Task: estimate the PBEsol result for NbTa3 in P42/mmc, tetragonal.
Answer: density of states within about 0.2 eV of the Fermi level 1.072 states/eV per atom, shear modulus (Hill average) 53.92 GPa, Young's modulus (Hill average) 148.3 GPa, elastic constant C11 297.5 GPa, elastic constant C12 137.2 GPa and elastic constant C13 161.6 GPa

Q: What does HSE06 give for RhPt2Ga2 in P-3m1, trigonal?
A: The calculated band gap is 0.00 eV.

Q: What does mBJ give for SrSiF in R-3m, rhombohedral?
A: The mean electron effective mass is 0.34 m_e.

Q: What does r2SCAN give for dimolybdenum nitride in R-3m, rhombohedral (at a pressure of 4 GPa)?
A: The lowest optical phonon at the zone centre (negative if imaginary) is 132.1 cm⁻¹.

Task: estimate the r2SCAN result for KCdP in P63/mmc.
Answer: hole mass (harmonic mean over directions) 0.140 m_e

Task: estimate the PET-OMat-S (machine-learned potential) result for CsCl-type NiMn ([110] axis strained uniaxially by +1.6%) (remark: without LO-TO splitting).
Answer: highest zone-center phonon frequency 246 cm-1

Q: What does HSE06 give for strontium hexafluoroplumbate in R-3, rhombohedral?
A: The lowest optical phonon at the zone centre (negative if imaginary) is 15.40 cm⁻¹.

Q: What does r2SCAN give for HfAl2Si in Cmcm, orthorhombic?
A: The density of states within about 0.2 eV of the Fermi level is 0.252 states/eV per atom.

Task: estimate the PET-OMat-S+D3(BJ) (machine-learned potential) result for AsNS2F6 in C2/m, monoclinic (at a pressure of 0.5 GPa).
Answer: volume 15.4 Å³/atom

Q: What does HSE06 give for chalcopyrite CuGaTe2 in I-42d?
A: The calculated smallest direct gap is 1.326 eV.
Experimentally, it has a band gap of 1.23 eV (chalcopyrite).

Task: estimate the r2SCAN result for orthorhombic indium vanadate (remark: without LO-TO splitting).
Answer: highest zone-center phonon frequency 949 cm-1
In experiments on InVO4 (Cmcm), the highest zone-centre phonon is 918 cm⁻¹ (Raman).

Q: What does LDA+SOC give for Ru4Al3Sn in Pmmm, orthorhombic (at the lattice parameters of Ru4Al3Ge)?
A: The calculated band gap is 0.00 eV.

Q: What does PBEsol give for TaFe2Ni in P4/mmm, tetragonal (at a pressure of 2.5 GPa)?
A: The lowest optical phonon at the zone centre (negative if imaginary) is 169.2 cm⁻¹.

Task: estimate the PBEsol result for In2LuAlS6 in R3, rhombohedral (at the lattice parameters of Y2LuAlS6) (remark: without LO-TO splitting).
Answer: highest zone-center phonon frequency 317 cm-1

Task: estimate the r2SCAN result for LaAgAs in P-6m2, hexagonal.
Answer: density of states within about 0.2 eV of the Fermi level 0.740 states/eV per atom, mean Fermi velocity 3.270 10⁵ m/s, Drude plasma energy (mean over directions) 3.226 eV, Drude plasma energy (in the basal plane) 3.273 eV, Drude plasma energy (along c) 3.129 eV and resistivity times mean free path, ρλ (mean over directions) 17.45 10⁻¹⁶ Ω m²

Task: estimate the HSE06+D3(BJ) result for 4Hb-tantalum disulfide in P63/mmc, hexagonal (-1% isotropic strain within the (0001) plane).
Answer: volume 17.5 Å³/atom
When unstrained TaS2 (Fmm2) is measured, the volume is 35.06 Å³/atom (diffraction).

Q: What does LDA give for W2RuPt in P4/mmm, tetragonal?
A: The volume is 14.5 Å³/atom.

Task: estimate the r2SCAN result for Sc3Li2Zn in P4/mmm, tetragonal.
Answer: volume 20.3 Å³/atom

Q: What does rVV10 give for hafnium ditelluride in P63mc, hexagonal (-1% isotropic strain within the (0001) plane) (remark: without LO-TO splitting)?
A: The highest zone-center phonon frequency is 178 cm-1.

Q: What does PET-OMAD-S (machine-learned potential) give for Mg3ZnZr4Bi4 in I4mm, tetragonal?
A: The transverse speed of sound in a polycrystal is 1.907 km/s and the elastic Debye temperature is 220.0 K.

Q: What does PBEsol give for magnesium molybdate in Cmcm, orthorhombic?
A: The volume is 13.1 Å³/atom.
Experimentally, MgMoO4 (C2/m) has a volume of 13.23 Å³/atom (293 K, diffraction).

Q: What does PET-MAD-S 1.6+D3(BJ) (machine-learned potential) give for Sb2S2Se in R-3m, rhombohedral (-0.75% isotropic strain within the (0001) plane)?
A: The energy relative to the unstrained cell is 0.664 meV/atom and the mean in-plane stress, positive in tension is -0.573 GPa.

Q: What does PBEsol give for CaPdAl6 in P4/mmm (-1.6% biaxial strain in the (001) plane) (remark: doubtful)?
A: The energy relative to the unstrained cell is 3.040 meV/atom.

Q: What does r2SCAN give for MgWSe4 in P2/c?
A: The lowest optical phonon at the zone centre (negative if imaginary) is 37.08 cm⁻¹.